First-principles data

Calculations on NiAs-type ZrTe with MS2 (remark: doubtful: it includes the strain energy of another functional's geometry) yield a formation energy from the elements of -0.98 eV per atom.

Calculations on BaSrPt<sub>2</sub>Pb<sub>6</sub> [Amm2] (in the BaSrPt<sub>2</sub>Sn<sub>6</sub> lattice) with DFT-HSE06 yield a computed energy band gap of 0.00 eV.

With DFT-HSE06, we obtain for SnC [P2<sub>1</sub>/m] (at 2.5 GPa) a computed energy band gap of 0.00 eV.

Calculations on C<sub>14</sub>H<sub>8</sub>Se<sub>2</sub> [P2<sub>1</sub>/c] with PET-OMAD-S+D3(BJ) (machine-learned potential) yield a volume per atom of 10.9 Å^3/atom. In experiments on it, the volume is 12.07 Å³/atom (298 K, diffraction).

Calculations on Cd<sub>3</sub>Sn<sub>3</sub>Se<sub>5</sub>Te [C2/m] with PET-OMAD-S (machine-learned potential) yield a lowest zone-centre optic mode frequency (negative when imaginary) of 30.79 1/cm.

With SOGGA, we obtain for SrLi<sub>2</sub>Ni [Cmcm] (in the SrLi<sub>2</sub>Pd lattice) a density of states within about 0.2 eV of the Fermi energy of 0.440 states/eV per atom.

Calculations on Ca<sub>2</sub>CuF<sub>8</sub> [C2/m] with PBEsol+DMFT yield a highest long-lived on-site d-electron moment in the paramagnetic (PM) phase of 0.841 μ_B, a max. instantaneous d moment of 1.272 μ_B and a mass enhancement m*/m of 3.229.

With DFT-r2SCAN, we obtain for Zn₂Rh₄HfMg [No. 123] (P4/mmm order with 33% unlike pairs) a density of states within about 0.4 eV of the Fermi energy of 0.331 states/eV per atom and an energy relative to the P4/mmm ordering with 100% unlike pairs of 3.758 meV atom⁻¹.

Calculations on Bi<sub>2</sub>O<sub>2</sub>Te [I4/mmm] with DFT-PBEsol yield a crystallographic density D<sub>x</sub> of 9.648 g/cc, an average nearest-neighbour interatomic distance of 2.549 angstrom, an a-axis lattice constant of 3.968 angstrom, a unit cell dimension c of 12.63 angstrom and a mean distance d<sub>avg</sub> of the 20 nearest atoms from the Te site of 3.646 angstrom. In the lab, Bi2O2Te (I4/mmm) shows a = 3.98, c = 12.7 Å (tetragonal layered).

Calculations on Li<sub>2</sub>CuIn [F-43m] with DFT-PBEsol yield a formation energy from the elements of -0.23 eV per atom.

With r²SCAN+SOC, we obtain for NbW<sub>2</sub>Al [I4<sub>1</sub>/amd] a computed energy band gap of 0.00 eV.

With HSE06+D3(BJ), we obtain for C<sub>5</sub>H<sub>11</sub>NO<sub>2</sub> [P2<sub>1</sub>/c] (at 4 GPa) (remark: doubtful) a conduction-band effective mass of 3.10 m₀.